| crystal | symmetry | system | observed | method | remark | result |
|---|---|---|---|---|---|---|
| GaGeO3 | P-31m | - | - | r2SCANh | - | calculated band gap 3.91 eV |
| InYS3 | P21/m, monoclinic | - | - | r2SCAN meta-GGA | - | formation energy -1.53 eV per atom |
| NbN | Fm-3m | - | volume 10.50 Å³/atom (diffraction) | r2SCAN meta-GGA | - | volume 10.7 Å³ per atom |
| corundum-type Tl2O3 | - | - | - | Boltzmann equation in r2SCAN | without scattering by electrons | ratio of the best direction's lattice thermal conductivity to the worst's at 300 K by the Boltzmann equation in r2SCAN 1.15; lattice thermal conductivity in its worst direction at 300 K by the Boltzmann equation in r2SCAN 6.07 W/(m K); mean lattice thermal conductivity at 300 K by the Boltzmann equation in r2SCAN 6.70 W/(m K) |
| Sc6SiS5 | C2/m, monoclinic | - | - | r2SCAN meta-GGA | - | calculated band gap 0.00 eV |
| VAgOF4 | P21/c, monoclinic | - | - | r2SCAN+rVV10 | - | net magnetic moment 0.00 μB per atom |
| ZnAgPS4 | Pna21, orthorhombic | - | - | TASK | - | calculated excess of the least direct gap over the band gap in TASK 0.09 eV |
| Sn4TiO10 | P42/mnm, tetragonal | - | - | HSE06 hybrid DFT | - | calculated least direct gap 3.73 eV; calculated band gap with spin-orbit coupling 3.74 eV; density 6.47 g/cm³; energy above competing phases 24 meV/atom |
| CoFeB | Fmmm, orthorhombic | - | - | r2SCAN meta-GGA | - | volume 8.8 Å³ per atom |
| InZnPd | Cmcm, orthorhombic | - | - | r2SCAN meta-GGA | - | phonon-limited resistivity at 300 K along the best direction in r2SCAN 8.72 μΩ cm; ratio of the highest to the lowest resistivity by direction in r2SCAN 2.20; phonon-limited resistivity at 77 K by Ziman's formula in r2SCAN 2.58 μΩ cm; rise of the phonon-limited resistivity with temperature at 300 K in r2SCAN 0.344 % per K; Drude lifetime of the electrons at 300 K in r2SCAN 9.8 fs; plasma energy in r2SCAN 6.35 eV |
| IrSnCuS4 | P4122, tetragonal | temperature: 300 | - | r2SCAN+rVV10 | - | lattice thermal conductivity along c at 300 K by the Boltzmann equation in r2SCAN 8.78 W/(m K) |
| (112) Bi2O2Te surface | I4/mmm, tetragonal | - | - | r2SCAN meta-GGA | - | surface energy 0.38 J/m² |
| PtPb2O4 | Pbam, orthorhombic | - | volume 16.30 Å³/atom (diffraction) | r2SCANh | - | volume 16.5 Å³ per atom |
| Nd2O2Se | P-3m1 | - | - | HSE06 hybrid DFT | - | lattice thermal conductivity in HSE06 at 300 K in the best direction 14.01 W/(m K) |
| FePSe | P21/c, monoclinic | - | - | r2SCAN meta-GGA | - | bulk modulus 150 GPa |
| Pt5Ge | C2/m | - | - | r2SCAN meta-GGA | - | root-mean-square Fermi velocity 4.35 10⁵ m/s; plasma frequency along a 5.73 eV; plasma frequency along b 4.54 eV; plasma frequency along c 3.52 eV |
| GaIn7O12 | C2/c, monoclinic | - | - | r2SCAN meta-GGA | - | lattice thermal conductivity along a at 300 K by the Boltzmann equation in r2SCAN 8.72 W/(m K); lattice thermal conductivity along b at 300 K by the Boltzmann equation in r2SCAN 9.03 W/(m K); lattice thermal conductivity along c at 300 K by the Boltzmann equation in r2SCAN 9.06 W/(m K); free path beyond which half of the heat is carried at 300 K by the Boltzmann equation in r2SCAN 94.8 nm; mean lattice thermal conductivity with one isotope of each element at 300 K by the Boltzmann equation in r2SCAN 9.13 W/(m K); share of the heat-carrying phonons' scattering that is by four-phonon collisions at 300 K by the Boltzmann equation in r2SCAN 3.0 % |
| Mo4Nd2O15 | P-1, triclinic | - | - | Boltzmann equation in r2SCAN | - | share of the lattice thermal conductivity that is tunnelling between modes at 300 K by the Boltzmann equation in r2SCAN 59.68 %; ratio of the best direction's lattice thermal conductivity to the worst's at 300 K by the Boltzmann equation in r2SCAN 1.32; lattice thermal conductivity in its worst direction at 300 K by the Boltzmann equation in r2SCAN 0.70 W/(m K); mean width of the phonons, as a share of their frequency, at 300 K by the Boltzmann equation in r2SCAN 6.59 %; mean lattice thermal conductivity in r2SCAN at 300 K 0.818 W/(m K) |
| Cu2CdSiS4 | Pmn21 | (110) surface | - | r2SCAN meta-GGA | - | surface energy 0.33 J/m² |
| MgNaSb | P4/nmm, tetragonal | - | - | rev-vdW-DF2 | - | formation energy -0.54 eV per atom |
| Mg3Ag | P63/mmc | - | - | r2SCAN meta-GGA | - | volume 19.7 Å³ per atom |
| CdAg2SiTeS3 | Cm, monoclinic | - | - | r2SCAN+rVV10 | - | calculated least direct gap 1.15 eV |
| Ir2LaAs2 | P4/nmm, tetragonal | - | - | rev-vdW-DF2 | - | formation energy -0.78 eV per atom |
| Zn2Cd3TeSe4 | Imm2, orthorhombic | - | - | r2SCAN+rVV10 | - | net magnetic moment 0.00 μB per atom |